Q: What does PBE+D3(BJ) give for a sheet of Hf2SSeTe2 (space group Cm) (1 layer)?
A: The formation energy per atom is -1.0 eV/atom.

Task: estimate the revTPSS result for the (010) surface of orthorhombic CsPbBr3 (space group Pnma) (6.8 Å film).
Answer: ionization potential (IP) 5.9 eV
In the lab, CsPbBr3 (orthorhombic perovskite, Pnma) shows an ionisation energy of 6.53 eV (film, UPS with fitted band onset).

Task: estimate the MEAM (force field) result for the Co2Pd (11-20) surface (space group P-3m1, No. 164) (5.1 Å film).
Answer: surface energy γ 2.1 J/m²

Task: estimate the r²SCAN+rVV10 result for bismuth on the tantalum site (BiTa) in TaSnSe4 (space group P-3m1, No. 164) (1 in 4).
Answer: ΔE_sub 1.5 eV

Task: estimate the WC result for alpha-B6O (remark: doubtful: it includes the strain energy of another functional's geometry).
Answer: formation energy per atom -0.7 eV/atom

Q: What does PET-MAD-S 1.6 (machine-learned potential) give for Nb2TiMoS8 (space group Pm, No. 6)?
A: The G_Hill is 63.97 GPa, the VRH-averaged elastic modulus E is 149.7 GPa, the highest phonon frequency at q = 0 for the cell used in the calculation is 446.6 cm⁻¹, the Hill-averaged Poisson ratio is 0.170, the polycrystalline longitudinal sound velocity is 6.149 km s⁻¹ and the S-wave velocity of the polycrystalline material is 3.878 km s⁻¹.

Q: What does LDA give for fluorite-type CoSi2 (space group Fm-3m, No. 225) (remark: doubtful: it includes the strain energy of another functional's geometry)?
A: The formation energy per atom is -0.5 eV/atom.
In experiments on it, the formation enthalpy is -24.6 kcal/mol (298 K).

Task: estimate the SCAN result for tantalum on the hafnium site (Ta(Hf)) in C15 HfV2 (space group Fd-3m, No. 227) (1 in 8) (remark: doubtful: it includes the strain energy of another functional's geometry).
Answer: ΔE_sub -0.4 eV

Q: What does PBEsol give for the Ga2AlAsSb2 (010) surface (space group Imm2, No. 44) (8.5 Å film)?
A: The surface energy γ is 0.6 J/m².

Task: estimate the PW91 result for Al8Sb3As3Bi2 (space group Fmm2, No. 42).
Answer: computed Eg 0.5 eV

Q: What does PET-OMAD-S+D3(BJ) (machine-learned potential) give for MoSSe (space group P-3m1, No. 164)?
A: The average volume per atom is 17 Å³/atom.

Task: estimate the PBE result for a neutral single vacancy (VSi) in diamond cubic Si (space group Fd-3m, No. 227) (32-atom cell) (remark: doubtful: the moment doesn't fit the electron count, so bands are partly filled on this k-mesh).
Answer: total spin moment ms of the cell 0.664 Bohr magnetons and highest spin moment of any atom 0.039 Bohr magnetons

Task: estimate the PET-MAD-S 1.6 (machine-learned potential) result for ordered Mo0.75W0.25Si2 (space group Immm, No. 71).
Answer: G_Hill 179.2 GPa, VRH-averaged elastic modulus E 410.4 GPa, Hill-averaged Poisson ratio 0.145, polycrystalline longitudinal sound velocity 7.716 km s⁻¹, S-wave velocity of the polycrystalline material 4.971 km s⁻¹ and θD^el 686.0 K

Q: What does PBE give for a 2D sheet of Sb4AsTe4Br (remark: doubtful)?
A: The CBM depth below vacuum is 4.5 eV.

Task: estimate the LDA result for the (100) surface of Ag2SnTe3 (space group Imm2) (4.6 Å film).
Answer: ionization potential (IP) 5.0 eV

Q: What does PBE give for nitrogen on the oxygen site (NO) (site 5 of 5) in SiO2 (space group C2, No. 5) (4.17% N)?
A: The computed largest energy gap near the Fermi level is 4.160 eV and the computed highest occupied to lowest unoccupied eigenvalue gap is 0.750 eV.
Experiment gives undoped SiO2 (quartz, P3121) a band gap of 9.0 eV (approximate).

Q: What does PBEsol give for ordered In0.5Ga0.5N (space group P3m1, No. 156)?
A: The average volume per atom is 13 Å³/atom.

Q: What does LDA give for YSc3InN5 (space group Cm)?
A: The average volume per atom is 12 Å³/atom.

Task: estimate the PBEsol result for a neutral Mo vacancy in MoSi4C5 (space group P3m1) (40-atom cell, from the pure elements) (remark: doubtful: the cell isn't fully relaxed).
Answer: E_f 3.0 eV

Q: What does HSE06@PBE give for the (110) surface of ZrSnS4 (space group Imma) (10.3 Å film)?
A: The computed Eg^dir is 2.006 eV.

Task: estimate the PBE result for magnesium on the antimony site (MgSb) in ScGeSbTe4 (space group R3m, No. 160) (1 in 4).
Answer: DOS within ~0.4 eV of EF 0.131 states/eV per atom

Q: What does PET-OMat-S (machine-learned potential) give for RuCoSi2 (space group P21)?
A: The bulk modulus K is 204 GPa.

Q: What does HSE06@PBE give for the ordered Si0.5Ge0.5 (10-10) surface (space group R-3m, No. 166) (4.6 Å film, hydrogen-capped)?
A: The computed Eg^dir is 2.782 eV.

Task: estimate the HSE06@PBE result for GaAl2In2Sb5 (space group Cm, No. 8).
Answer: computed Eg 0.9 eV

Q: What does revTPSS give for HfZrGe2O8 (space group P422) (remark: doubtful)?
A: The CBM effective mass is 1.29 m_e.

Task: estimate the PET-MAD-S 1.6+D3(BJ) (machine-learned potential) result for a 2D sheet of Sb2SeTe2 (space group R3m, No. 160) (3 layers).
Answer: cleaving energy 0.4 J/m²

Q: What does r²SCAN+rVV10 give for the α-Bi (11-20) surface (6.9 Å film)?
A: The ionization potential (IP) is 4.7 eV.

Q: What does SCAN give for phosphorus on the nitrogen site (PN) (next to 3 Hf and 3 Zr) in HfZrTiN3 (space group P3m1, No. 156) (16.7% P)?
A: The DOS within ~0.4 eV of EF is 0.344 states/eV per atom.

Task: estimate the RPBE result for PtGa (space group C2, No. 5).
Answer: computed Eg 0.0 eV
As measured, PtGa (B20, P213) has a band gap of 0 eV (a metal, no gap).

Q: What does PBE give for a neutral sulfur-on-phosphorus antisite (SP) in NiPS3 (space group C2/m, No. 12) (30-atom cell, from the pure elements) (remark: doubtful: it includes the strain energy of another functional's geometry)?
A: The E_f is 2.1 eV.

Task: estimate the PBE result for Al2NP (space group P3m1).
Answer: a-axis lattice constant 3.488 Å, c 5.792 Å, density ρ 2.692 g/cm^3, avg. NN distance rNN 2.037 Å and closest atom–atom distance 1.909 Å

Q: What does BLYP give for a neutral Rb vacancy in antifluorite Rb2S (space group Fm-3m) (24-atom cell)?
A: The computed largest energy gap near the Fermi level is 2.049 eV and the computed highest occupied to lowest unoccupied eigenvalue gap is 0.000 eV.